DFT results

Crystal; Space group; System; Method; Remark; Result; experiment
MgTiZn2; P4/mmm; neutral Mg vacancy, 32-atom cell; r2SCAN+rVV10; -; DOS within ~0.4 eV of EF 0.532 states/eV per atom; -
TiNb2Si6; C222; -; optB86b-vdW; -; DOS within ~0.4 eV of EF 0.290 states/eV per atom; -
Pd2AgCuIn; R3m, no. 160; neutral Ag-on-In antisite defect, 35-atom supercell; HSE06; -; DOS within ~0.4 eV of EF 0.345 states/eV per atom; -
In3S4; P-1, no. 2; neutral interstitial B, 35-atom supercell; HSE06; -; DOS within ~0.4 eV of EF 0.112 states/eV per atom; -
Zr5Si3N; P63/mcm, no. 193; Sb incorporated on the Si sublattice, 1 in every 12 substituted; r2SCAN; -; DOS within ~0.4 eV of EF 0.399 states/eV per atom; -
Zr2Ir2NiCuAl2; P-4m2, no. 115; Hf incorporated on the Zr sublattice, 12.5% Hf substitution; HSE06; doubtful: the cells may differ in a second way, such as a distortion that only some of them made, so their differences needn't come from the stated change; DOS within ~0.4 eV of EF 0.469 states/eV per atom; -
IrSn2; Fm-3m, no. 225; -; GAM; -; DOS within ~0.4 eV of EF 0.446 states/eV per atom; -
Hf3Si2; P4/mbm, no. 127; Na incorporated on the Hf sublattice (6-fold site), 1 in every 18 substituted; r2SCAN; -; DOS within ~0.4 eV of EF 0.583 states/eV per atom; -
D022 MoNi3; I4/mmm; -; MS1; -; DOS within ~0.4 eV of EF 0.749 states/eV per atom; -
Zr5Pb3Sn; P63/mcm, no. 193; -; OFR2; -; DOS within ~0.4 eV of EF 0.616 states/eV per atom; -
magnetite (Fe3O4); Fd-3m; Si substituting for O, 6.25% Si; MS1; -; "DOS within ~0.4 eV of EF 0.388 states/eV per atom; spin polarization near the Fermi level -75.13 %; net spin magnetization integrated over the cell 44.05 μ_B; max. atomic spin moment ms 4.045 μ_B"; -
Pt3Pd13; Amm2, no. 38; neutral interstitial He, 32-atom supercell; MS-B86bl; -; DOS within ~0.4 eV of EF 1.548 states/eV per atom; -
Ta13Cr3; Amm2; -; r2SCAN+SOC; -; DOS within ~0.4 eV of EF 1.167 states/eV per atom; -
TaTi2C3; P-3m1, no. 164; N incorporated on the C sublattice (next to 3 Ta and 3 Ti), 1 in every 12 substituted; HSE06; -; DOS within ~0.4 eV of EF 0.204 states/eV per atom; -
SrCuTeO6; P312; neutral O vacancy, 27-atom cell; r2SCAN; -; "DOS within ~0.4 eV of EF 0.156 states/eV per atom; spin polarization near the Fermi level 50.63 %; net spin magnetization integrated over the cell 3 μ_B; max. atomic spin moment ms 1.012 μ_B"; -
V6Cr2Mo3In; Immm, no. 71; -; PBEsol; -; "DOS within ~0.4 eV of EF 0.821 states/eV per atom; G_VRH 72.29 GPa; aggregate Young's modulus Y (VRH) 195.2 GPa; ω_max(Γ) of the simulation cell 322.3 1/cm; ΔH_mix relative to V6Cr5In (Immm) and V6Mo5In (Immm) 4.118 meV atom⁻¹; Hill-averaged Poisson ratio 0.350"; -
MnCoPdAu6; Cm, no. 8; -; PBEsol; -; "DOS within ~0.4 eV of EF 0.679 states/eV per atom; spin polarization near the Fermi level -55.42 %; G_VRH 42.70 GPa; aggregate Young's modulus Y (VRH) 118.4 GPa; ω_max(Γ) of the simulation cell 191.8 1/cm; max. atomic spin moment ms 4.010 μ_B"; -
CaLa2SnN; P4/mmm; neutral La vacancy, 30-atom cell; r2SCAN; -; DOS within ~0.4 eV of EF 0.338 states/eV per atom; -
Pt5SSe4Te5; P3m1, no. 156; Br incorporated on the Se sublattice (site 4 of 4), 1 in every 12 substituted; SOGGA11; -; DOS within ~0.4 eV of EF 0.415 states/eV per atom; -
Co2FeAl; Fm-3m, no. 225; -; LDA (VWN); -; "DOS within ~0.4 eV of EF 0.599 states/eV per atom; spin polarization near the Fermi level -25.01 %; max. atomic spin moment ms 2.671 μ_B"; CoFe0.5Al0.5 (Pm-3m): ordered moment = 2.68 μB (film, 10 nm, for Fe, 300 K, XMCD sum rules)
MgY2Rh3; P-3m1, no. 164; -; PBEsol; -; DOS within ~0.4 eV of EF 0.352 states/eV per atom; -
WRu12; Im-3, no. 204; -; PBEsol; -; "DOS within ~0.4 eV of EF 1.111 states/eV per atom; G_VRH 86.78 GPa; aggregate Young's modulus Y (VRH) 238.5 GPa; elastic stiffness coefficient c11 524.6 GPa; elastic stiffness coefficient c12 211.3 GPa; elastic stiffness coefficient c44 57.14 GPa"; -
Ta3Ti2VC6; P-1, no. 2; W incorporated on the Ta sublattice (site 2 of 2), 1 in every 6 substituted; r2SCAN; -; DOS within ~0.4 eV of EF 0.352 states/eV per atom; -
CaZn2Sb2; Amm2, no. 38; Si incorporated on the Sb sublattice (8-fold site), 1 in every 12 substituted; HSE06; -; DOS within ~0.4 eV of EF 0.182 states/eV per atom; -